AuGeTe$_{4}$ in C2/m, #12 | PBEsol | density of states within about 0.2 eV of the Fermi level 0.533 states/eV per atom | shear modulus (Hill average) 21.30 GPa | Young's modulus (Hill average) 57.89 GPa | Poisson's ratio (Hill average) 0.359 | longitudinal speed of sound in a polycrystal 3.412 km/s | transverse speed of sound in a polycrystal 1.599 km/s
Ag$_{2}$Au$_{4}$Ca$_{3}$Mg$_{3}$ in Cm, #8 | r2SCAN | calculated band gap 0.00 eV
SrCaCd in P4/nmm | HSEsol | density of states within about 0.2 eV of the Fermi level 0.839 states/eV per atom
LaSbSeY in P2/m, #10 | LDA | density of states within about 0.4 eV of the Fermi level 0.384 states/eV per atom | highest zone-centre vibration of the computed cell 197.1 cm⁻¹
Co$_{3}$CrNi in Cm, #8 | PBEsol (remark: doubtful) | energy of mixing from CrCo4 and CrNi4 in the I4/m structure 3.223 meV/atom | Poisson's ratio (Hill average) 0.261 | longitudinal speed of sound in a polycrystal 6.688 km/s | transverse speed of sound in a polycrystal 3.802 km/s | elastic Debye temperature 577.1 K
CaNi$_{4}$O$_{8}$ in R$\bar{3}$m, #166, (0001) biaxial strain, ε = +1% | PBEsol (remark: without LO-TO splitting) | highest zone-center phonon frequency 601 cm⁻¹
Bi$_{2}$In$_{4}$PSb in P$\bar{4}$m2, #115 | PET-OMAD-S (machine-learned potential) | volume 33.6 Å³ per atom
ZrTeS4 in P2/m, +1.8% shear strain between [100] and [010] | MGGAC | calculated smallest direct gap 1.413 eV
scheelite-type HfO$_{4}$Si | BLYP | volume 10.2 Å³ per atom [measured: HfO4Si (I41/amd): volume 10.73 Å³/atom (diffraction)]
Al$_{6}$PtRu$_{5}$ in C2/m, #12 | r2SCAN | mean distance from Ru to its 8 nearest neighbours 2.583 Å | mean distance from Pt to its 8 nearest neighbours 2.616 Å
KRbSe$_{4}$SrZn$_{2}$ in Cm, #8 | PBEsol | static dielectric constant 10.6
As$_{2}$Ba$_{3}$N$_{8}$O$_{6}$P$_{4}$ in P$\bar{1}$, #2 | PBEsol | transverse speed of sound in a polycrystal 3.126 km/s | elastic Debye temperature 433.9 K